According to r²SCAN, Ti4NbIn3 in I4/mmm has a bulk modulus of 117 GPa. At the r²SCAN level, ZnIn4P4S in R3m shows a bulk modulus of 68 GPa. At the r²SCAN level, Cu7In in Fm-3m shows a bulk modulus of 142 GPa. At the r2SCAN+rVV10 level, LiSbTe2 in R-3m shows a bulk modulus of 35 GPa. At the r²SCAN level, Sc2N in Fd-3m shows a bulk modulus of 112 GPa. According to r2SCAN+U, Nb-1212 (Sr2GdCu2NbO8) in I4/mcm has a bulk modulus of 142 GPa. In experiments on LaF3 (tysonite, P-3c1), the bulk modulus is 104.9 GPa. At the r²SCAN level, LaF3 in P63/mmc shows a bulk modulus of 122 GPa. At the r²SCAN level, AgCd2AlS4 in Pmn21 shows a bulk modulus of 64 GPa. According to PBEsol, BaAuSb in P63/mmc has a bulk modulus of 51 GPa. At the r2SCAN+rVV10 level, LuNiGa in Pnma shows a bulk modulus of 114 GPa. At the r²SCAN level, CaC4O4 in I41/amd shows a bulk modulus of 68 GPa. According to r2SCAN+rVV10, rubidium beryllium borate fluoride in R32 has a bulk modulus of 58 GPa. At the r2SCAN+rVV10 level, Ag2GeTe3 in Imm2 shows a bulk modulus of 47 GPa. According to r²SCAN, niobia in Pmmn has a bulk modulus of 160 GPa. In the lab, Mo3Sb7 (Im-3m) shows a bulk modulus of 112 GPa (cubic, single crystal, 300 K, inelastic x-ray scattering group velocities). At the r²SCAN level, Mo3Sb7 in Im-3m shows a bulk modulus of 116 GPa. At the r²SCAN level, CuGa3As2Se2 in P-4m2 shows a bulk modulus of 71 GPa. According to r²SCAN, Y3WO7 in C2221 has a bulk modulus of 156 GPa. According to r²SCAN, EuGd3S4 in Pmmm has a bulk modulus of 84 GPa. According to r²SCAN, SrLaMnNbO6 in P21 has a bulk modulus of 145 GPa. According to r²SCAN, HgCd2 in I4/mmm has a bulk modulus of 49 GPa. At the r²SCAN level, BaSb2O6 in Cmcm shows a bulk modulus of 133 GPa. According to r²SCAN, TaAl2 in I41/amd has a bulk modulus of 147 GPa. At the r2SCAN+rVV10 level, AgGa3As2Te2 in P-4m2 shows a bulk modulus of 60 GPa. At the LDA level, PdGeSe in P213 shows a bulk modulus of 126 GPa. At the r²SCAN level, Fe3Al8 in C2/c shows a bulk modulus of 114 GPa. According to r2SCAN+rVV10, Na6Ag7 in R-3m has a bulk modulus of 39 GPa. At the r2SCAN+U level, ZnFeCrO4 spinel in Imma shows a bulk modulus of 191 GPa. According to r²SCAN, Sc3Pt4Zn in P4/mmm has a bulk modulus of 159 GPa. According to r2SCAN+rVV10, PbSnTe2 in P4/mmm has a bulk modulus of 46 GPa. According to r²SCAN, La10Si8O3 in P6/mmm has a bulk modulus of 84 GPa. At the r²SCAN level, Mn2VO5 in C2/c shows a bulk modulus of 117 GPa. According to r2SCAN+rVV10, AgGe2Te3 in Immm has a bulk modulus of 61 GPa.